Simulation summary

K2NaAgAl4S8 (P-1); r2SCAN+rVV10; shear modulus: 14 GPa; Young's modulus E: 37 GPa
CaB4O7 (Pmn21); r²SCAN; ρ_calc: 3.35 g/cc; ΔE vs. competing phases: 6 meV per atom; atomization energy per atom: 6.69 eV per atom
GaSnVO5 (#2), temperature: 300; Boltzmann equation in the hybrid HSE06 (remark: without scattering by spins); orientationally averaged κph at T = 300 K from the BTE with HSE06 force constants: 18.21 W m⁻¹ K⁻¹; phonon thermal conductivity κph at 300 K in the direction of poorest heat conduction, calculated with HSE06: 7.60 W m⁻¹ K⁻¹; κ_lat anisotropy (most conductive over least conductive direction) at T = 300 K in HSE06: 4.4
TiTaO4 (#109), double counting: following, bands: r2scan, kelvin: 600, wavelength: 633; r2SCAN+DMFT at 600 K with no U on the anions; reflectivity at 633 nm (DMFT): 18 %; DMFT absorption coefficient at 633 nm: 7.6 per μm; E(α = 5 μm⁻¹) in DMFT (insulator): 1.8 eV; DMFT-calculated solar absorptivity of the insulator at a film thickness of 200 nm: 49 %
TaS2 (#11); r2SCAN, from the Fermi surface; average plasma frequency: 2.23 eV [measured: TaS2 (P63/mmc): plasma energy = 2.98 eV (roughly, in the basal plane, from the integrated optical conductivity, on a single crystal)]
Pt2SnO6 (#6), temperature: 300; HSE; lattice thermal conductivity along the most conductive direction at 300 K from the Boltzmann transport equation with HSE06: 115.17 W m⁻¹ K⁻¹; isotopically pure mean κL at 300 K (HSE06, BTE): 54.06 W m⁻¹ K⁻¹; HSE06-BTE ratio of four-phonon to total scattering for heat-conducting modes at T = 300 K: 4.2 %; phonon MFP at 50% of cumulative κL at 300 K from the HSE06 Boltzmann transport equation: 128.2 nm; lattice thermal conductivity κa at 300 K (Boltzmann transport, HSE06 hybrid functional): 33.44 W m⁻¹ K⁻¹; lattice contribution to the thermal conductivity along b at 300 K (Boltzmann transport, HSE06 hybrid functional): 115.17 W m⁻¹ K⁻¹
TiV3O8 (#1); Boltzmann equation in r2SCAN+U; relative contribution of phonon coherences to the lattice thermal conductivity at 300 K (BTE, r2SCAN+U): 9.57 %; mean fractional linewidth ⟨Γ/ω⟩ at T = 300 K from the r2SCAN+U phonon Boltzmann equation: 1.82 %
In2PN(101) surface (#122); r²SCAN; surface formation energy: 1.11 J/m^2
NbMn2Co4Al (#123); r²SCAN; total magnetic moment per atom: 1.26 μ_B/atom
Zr3Si2(310) surface (#127); r²SCAN; WF: 3.78 eV
Cu5Zn4Al (#166); r²SCAN; mean atomic volume: 12.5 Å³ per atom
PdPtHg2 (#139); r²SCAN; bulk resistivity at room temperature: 4.2 μΩ-cm
MoSeS (#164); r2SCAN+rVV10; ρ_calc: 5.92 g/cc; ΔE vs. competing phases: 13 meV per atom; atomization energy per atom: 4.77 eV per atom
Ba2AlPaO6 (#225); r²SCAN; ΔHf: -3.48 eV per atom
K3In3Si20 (#223); r²SCAN; ΔHf: -0.05 eV per atom
CaY3Te4 (#221); r2SCAN+rVV10; smallest principal plasma frequency ħω_p: 5.01 eV; median-to-maximum ratio of the plasma frequencies along the three principal axes: 1; solar absorptivity of a planar surface: 49 %; T_vis (daylight, 200 nm thick film): 12 %; −Re(ε)/Im(ε) at a wavelength of 555 nm: 0.00; R at 555 nm: 6 %
HgZn2Al2 (Immm); optB86b-vdW; ρ_calc: 7.46 g/cc; ΔE vs. competing phases: 78 meV per atom; density of states at the Fermi level: 0.32 per eV per atom
RbTiF5(101) surface (#74); r²SCAN; surface formation energy: 0.17 J/m^2
cubic Co3O4; r2SCAN+U; total magnetic moment per atom: 0.00 μ_B/atom
InAsSe (Pnma); r2SCAN+rVV10; r2SCAN-BTE phonon thermal conductivity at 300 K, maximised over all directions: 10.87 W m⁻¹ K⁻¹
KLaW2O8 (#82); r²SCAN (remark: without LO-TO splitting); maximum zone-center phonon frequency (no LO-TO splitting): 935 1/cm
LiScNiSi (#216); r²SCAN; mean atomic volume: 13.1 Å³ per atom
Fe7Ni8Ga (#139); phonons alone in PBEsol, with the spins held in order, at 300 K; ρph(300 K): 4.01 μΩ-cm; electron mean free path due to electron-phonon scattering at 300 K: 38.5 nm
Zr2TiO3 (#189); r²SCAN; shear modulus: 129 GPa; Young's modulus E: 324 GPa